Computed values

We ran DFT (LDA) on Sr2ScTaO6 (space group P4/mmm) and found that its calculated band gap is 1.22 eV.
When Ba2HfZrO6 (space group P4/mmm) (+2.25% uniaxial strain along [001]) is calculated with DFT (r2SCAN), the calculated band gap is 3.79 eV.
When ordered Mg0.5Zn0.5S0.5Se0.5 (space group P3m1) is calculated with HSE06@PBE, the calculated band gap is 2.64 eV.
When wurtzite CdTe is calculated with WC, the calculated band gap is 0.69 eV. Measurements on CdTe (P63mc) find a band gap of 1.47 eV (film, UV-Vis absorption).
When Mg1 Pt1 (space group P213) (biaxially strained by -0.5% in the (001) plane) is calculated with WC, the calculated band gap is 0.00 eV.
We ran PBE0@PBE on Li1 N1 O3 (space group R3m) and found that its calculated band gap is 5.40 eV.
We ran HSE06@PBE on Cd3ZnSe4 (space group Cm) (-2% biaxial strain in the (010) plane) and found that its calculated band gap is 1.60 eV.
When Ba1 O9 Sn3 Sr2 (space group P4/mmm) (biaxially strained by -1.5% in the (001) plane) is calculated with HSE06@PBE, the calculated band gap is 3.22 eV.
When Ga2 Li1 Pd1 (space group P4/mmm) (P4/mmm configuration, 67% heteroatomic pairs) is calculated with DFT (r2SCAN), the calculated band gap is 0.00 eV.
When ordered Hf0.5Zr0.5WN2O2 (space group Cm) is calculated with PBE0@PBE, the calculated band gap is 3.02 eV.
When alpha-quartz-type CO2 (pressure: 9 GPa) is calculated with HSE06@PBE, the calculated band gap is 8.68 eV.
We ran GW (G0W0 from PBE) on ordered Ga0.5Al0.5Se0.5S0.5 (space group P3m1) (biaxially strained by -1.2% in the (0001) plane) and found that its calculated band gap is 2.13 eV.
When rutile MgF2 (pressure: 5 GPa) is calculated with HSE06@PBE, the calculated band gap is 9.74 eV. In the lab, MgF2 (P42/mnm) at ambient pressure shows a band gap of 12.2 eV.
We ran PBE+D3(BJ) on ordered PtSSe0.5Te0.5 (space group Cm) (-3% [010] uniaxial strain, lateral dimensions fixed) and found that its calculated band gap is 0.00 eV.
We ran GFN1-xTB (tight binding) on SnSi4C5 (space group I-4m2) (at 15 GPa) and found that its calculated band gap is 1.78 eV.
When ZnGeO2 (space group Cmc21) is calculated with HSE06@PBE, the calculated band gap is 2.52 eV.
We ran revPBE on Ge1 Pd1 Ta1 (space group P4/nmm) and found that its calculated band gap is 0.00 eV.
We ran mBJ on wurtzite MgO and found that its calculated band gap is 5.70 eV. Measurements on MgO (NaCl type, Fm-3m) find a band gap of 8.0 eV.
We ran MS2 on ordered Sn0.5Ge0.5Se2 (space group P-3m1) and found that its calculated band gap is 0.23 eV.
When As1 Au2 Bi1 O8 (space group C2) is calculated with HSEsol, the calculated band gap is 2.51 eV.
We ran DFT-PBE on Cu1 Mo1 (space group R-3m) and found that its calculated band gap is 0.00 eV.
When Se1 Sn1 Te1 (space group P-3m1) (lattice fixed to that of WSeTe) is calculated with PBE+rVV10L, the calculated band gap is 0.00 eV.
When β-GaS (space group P63/mmc) (+3% biaxial strain in the (0001) plane) is calculated with GW (G0W0 from PBE), the calculated band gap is 1.97 eV. Experiment gives unstrained GaS (P63/mmc) a band gap of 2.5 eV.
We ran DFT-PBEsol on Al2 Bi1 La1 O6 (space group P4/mmm) and found that its calculated band gap is 2.93 eV.
We ran DFT-PBE on Nb1 O4 Y1 (space group P2/c) (biaxially strained by -0.75% in the (010) plane) and found that its calculated band gap is 3.41 eV. When unstrained Nb1 O4 Y1 (C2/c) is measured, the band gap is 4.1 eV (powder, absorption edge and luminescence excitation).
When ordered Ga0.875Al0.125P (space group P-4m2) is calculated with DFT-PBE, the calculated band gap is 1.53 eV.
When ordered W0.5Mo0.5S2 (space group P-6m2) (pressure: 1.5 GPa) is calculated with rSCAN, the calculated band gap is 0.80 eV. Experimentally, W0.5Mo0.5S2 (alloy, P63/mmc) at ambient pressure has a band gap of 1.4 eV (photoluminescence at ambient conditions).
We ran HSE06@PBE on Al1 B1 N1 P1 (space group R3m) (biaxially strained by +2% in the (0001) plane) and found that its calculated band gap is 1.79 eV.
When cubic SrTiO3 is calculated with DFT-PBEsol, the calculated band gap is 1.77 eV. In experiments on it, the band gap is 3.2 eV (cubic perovskite).
When In1 Nb1 O6 Sr2 (space group P4/mmm) is calculated with optB86b-vdW (remark: doubtful: the gap is so narrow that the bands may be crossed or inverted), the calculated band gap is 0.13 eV.
We ran DFT-PBE on Al1 In1 O3 (space group P63/mmc) (pressure: 3 GPa) and found that its calculated band gap is 2.25 eV.
When BN (space group Fmm2) (+2% uniaxial strain along [010]) is calculated with GW (G0W0 from PBE), the calculated band gap is 5.08 eV. As measured, unstrained BN (phase not stated) has a band gap of 6.4 eV (300 K, indirect).